Within DFT-PBE, the (110) surface of Co2Cu (space group I4/mmm) (3.6 Å film) is found to have a mean distance to the nearest neighbour of 2.376 Å, a distance between the film's outermost nuclei of 1.865 Å and a shortest distance between two atoms of 2.325 Å.
Within DFT-PBE, a tetragonal MgHg2(100) slab (space group I4/mmm, No. 139) (3.9 Å film) is found to have a surface energy of 0.44 J/m².
Within DFT-PBE, a tetragonal NaTmO2(001) slab (space group I41/amd, No. 141) (5.1 Å film) is found to have an ionization energy of 4.15 eV.
Within PBE+D3(BJ), trigonal InGaSe2 (space group P-3m1, No. 164) is found to have a calculated smallest direct gap of 0.409 eV.
a FeB-type HfSi(100) slab (space group Pnma, No. 62) (13.7 Å film) was studied in DFT-r2SCAN, where its surface energy equals 2.62 J/m².
a hexagonal Mn3Ir(0001) slab (space group P63/mmc, No. 194) (7.9 Å film) was studied in DFT-r2SCAN (remark: doubtful), where its work function equals 5.02 eV.
Within DFT-PBEsol, Ga3Al2AsSb4 (space group Imm2) is found to have a lowest optical phonon at the zone centre (negative if imaginary) of 44.23 cm⁻¹.
Measurements on LiSn (ζ) find a formation enthalpy of -70.2 kJ/mol. monoclinic LiSn (space group P2/m, No. 10) was studied in DFT-PBE, where its formation energy equals -0.34 eV per atom.
a monoclinic Ga4PAs2Sb(010) slab (space group Cm, No. 8) (4.1 Å film) was studied in DFT-PBE, where its calculated smallest direct gap equals 1.647 eV.
Experimentally, Lu2Si2O7 (C2/m) has a volume of 12.51 Å³/atom (293 K, diffraction). Within MACE-MPA-0+D3(BJ) (machine-learned potential), C-type Lu2Si2O7 is found to have a volume of 12.5 Å³ per atom.
trigonal Sn6C5Ge (space group P3m1, No. 156) was studied in optB88-vdW, where its density of states within about 0.4 eV of the Fermi level equals 0.138 states/eV per atom.
A neutral vacancy on the W sublattice (VW) in hexagonal NbWAlC (space group P63mc, No. 186) (32-atom cell) was studied in DFT-r2SCAN, where its density of states within about 0.4 eV of the Fermi level equals 0.348 states/eV per atom.
monoclinic HfTiSi2 (space group P21/m, No. 11) (under +3% of biaxial strain in the (100) plane (on the ordered crystal's own axes)) was studied in DFT-r2SCAN, where its density of states within about 0.4 eV of the Fermi level equals 0.366 states/eV per atom.
Within BLYP, the (11-20) surface of MgZn4SSe4 (space group R3m) (6.1 Å film) (remark: doubtful: it includes the strain energy of another functional's geometry) is found to have a surface energy of 0.36 J/m².
A 2D sheet of Sb2Te3 was studied in HSEsol, where its calculated band gap equals 0.99 eV.
Within DFT-r2SCAN, a (001) film of HfSi2 (about 9 Å thick, with Ta for the outermost Hf) is found to have a density of states within about 0.2 eV of the Fermi level of 0.309 states/eV per atom.